PBEsol gives Sc4Ge2N (space group I4/mmm, #139) an energy of formation of -1.2 eV per atom.

rMS-RPBEl predicts that MnAu4CuGa2 (space group P4/mmm) (remark: not the ground state; doubtful: it includes the strain energy of another functional's geometry) has an energy of formation of -0.2 eV per atom.

HSE06+D3(BJ) gives Mo2W2S5Te3 (space group P3m1, #156) (remark: doubtful: it includes the strain energy of another functional's geometry) an energy of formation of -0.7 eV per atom.

r²SCAN+D3(BJ) predicts that Bi2Mg3S2Cl8 (space group C2/m, #12) has an energy of formation of -1.4 eV per atom.

LDA gives ZnPd2RuSc4 (space group R-3m, #166) (remark: doubtful: it includes the strain energy of another functional's geometry) an energy of formation of -0.7 eV per atom.

r2SCAN gives Cr4CN (space group I-4m2, #119) (remark: doubtful: a missing or small moment may come from starting with too little spin, or none) an energy of formation of 0.0 eV per atom.

PBEsol gives CsLaSeTe (space group R3m, #160) an energy of formation of -1.6 eV per atom.

HSE06 predicts that Sn4Zn2Ba3 (space group C2/m, #12) has an energy of formation of -0.6 eV per atom.

r2SCAN predicts that Ti2SnCaO6 (space group P4mm, #99) has an energy of formation of -2.9 eV per atom.

r²SCAN+D3(BJ) predicts that PN2F5 (space group P1, #1) has an energy of formation of -2.1 eV per atom.

HSE06 predicts that WV4C4O (space group R-3m, #166) has an energy of formation of -0.6 eV per atom.

Measurements on As2S3 (P21/c) find a formation enthalpy of -91.61 kJ/mol (298 K, fluorine bomb calorimetry). rev-vdW-DF2 predicts that As2S3 (space group Pnma, #62) has an energy of formation of -0.2 eV per atom.

PET-OMat-S (machine-learned potential) gives GaFeNi2N (space group P4/mmm, #123) an energy of formation of -0.2 eV per atom.

PET-MAD-S 1.6 (machine-learned potential) predicts that Rb3K3H4Br2 (space group C2, #5) has an energy of formation of -0.8 eV per atom.

PET-OMAD-S (machine-learned potential) gives W13Ta3 (space group Amm2, #38) an energy of formation of 0.0 eV per atom.

r2SCAN gives MoTi2C2 (space group P-6m2, #187) an energy of formation of -0.6 eV per atom.